crystal	symmetry	system	method	remark	result	lab value
hexagonal AlLaGe	P6/mmm	-	GGA-PBEsol	-	ρ_0λ along c 27.59 10⁻¹⁶ Ω m²	-
rhombohedral PbIn2Cl6	R3	-	r²SCAN	-	ρ_calc 4.118 g/cm^3; ⟨d_NN⟩ 2.634 Å; a-axis lattice constant 7.204 Å; c 17.48 Å; average distance from the Cl site to its first coordination shell 2.770 Å	-
orthorhombic Ga5N4P	Imm2	-	r²SCAN-L	doubtful: it includes the strain energy of another functional's geometry	E_form -0.46 eV atom⁻¹	-
hexagonal SrSe	P6_3/mmc	-	PBE0	-	calculated minimum vertical band gap 4.129 eV	SrSe (Fm-3m): smallest direct gap = 4.47 eV (single crystal, optical spectra)
orthorhombic NiIrW2	Pmmm	keeping the W2IrPt lattice	HSE	-	average DOS within approximately ±0.2 eV of the Fermi level 0.495 states/eV per atom; mean carrier speed at the Fermi energy 5.213 10⁵ m/s	-
InAlWO6	P-31c	-	LDA	-	average electron effective mass 0.92 m₀	-
tetragonal ordered BeSe0.25Te0.75	P-4m2	-	GGA-PBEsol	-	average electron effective mass 0.36 m₀	-
BaSrCaS3	C2/m	-	rev-vdW-DF2	-	E_form -2.26 eV atom⁻¹	-
SrGaSi	P-6m2	-	GGA-PBEsol	-	resistivity–mean free path product in the basal plane 15.66 10⁻¹⁶ Ω m²; ρ_0λ along c 30.73 10⁻¹⁶ Ω m²	-
orthorhombic VGaO4	Cmcm	-	r²SCAN	-	ρ_calc 4.435 g/cm^3; ⟨d_NN⟩ 1.752 Å; a-axis lattice constant 5.586 Å; cell parameter along the b axis 8.202 Å; c 6.036 Å; average distance between Ga and its 6 nearest neighbours 1.989 Å	-
orthorhombic Cu2PtNiSr4P4	Imm2	(001)-plane biaxial strain: +1%	r²SCAN	without LO-TO splitting	highest-frequency Γ mode without LO–TO splitting 320 cm-1	-
YCo2Ni2Sn	Cmmm	-	HSE	-	cell volume per atom 16.1 Å³ per atom	-
rhombohedral ordered In0.4Ga0.6P0.6Sb0.4	R3m	-	GGA-PBEsol	-	cell volume per atom 25.5 Å³ per atom	-
monoclinic Fr2PI3Br2	Cm	-	GGA-PBEsol	-	transverse elastic wave velocity in the polycrystal 0.993 km/s; elastic-constant Debye temperature T_D 93.03 K	-
BaSrBi2O2S3	Cm	-	HSE	-	calculated minimum vertical band gap 2.255 eV	-
InGa3As4	Amm2	-	B1WC	doubtful: it includes the strain energy of another functional's geometry	enthalpy of mixing ΔH_mix from the P42/mnm end members InAs and GaAs 17.59 meV atom⁻¹	-
trigonal Zn2BePbS4	P3m1	-	PET-OMat-S (machine-learned potential)	without LO-TO splitting	highest-frequency Γ mode without LO–TO splitting 511 cm-1	-
Ga2BiSbS4	P2	-	r²SCAN	-	E_form -0.49 eV atom⁻¹	-
SnTiS2Se2	P3m1	at 8 GPa	LDA	-	cell volume per atom 18.9 Å³ per atom	-
rhombohedral Zn3Cd4S5Te2	R3m	pressure: 1.5 GPa	HSE	-	calculated minimum vertical band gap 0.496 eV	-
monoclinic Al2CdTe2Se2	C2	-	r²SCAN	-	min. optical phonon freq. at Γ (imag. as negative) 53.73 cm-1	-
rhombohedral ErCsS2	R-3m	(0001)-plane biaxial strain: -2.4%	GGA-PBEsol	-	cell volume per atom 26.8 Å³ per atom	-
Cs2YbCl4	I4/mmm	-0.75% biaxial strain in the (001) plane	LDA	-	energy difference ΔE with respect to the unstrained lattice 0.755 meV atom⁻¹; mean in-plane stress (negative in compression) -0.503 GPa	-
WPtS2Se2	C2/m	-	HISS+SOC	-	calculated bandgap 0.00 eV	-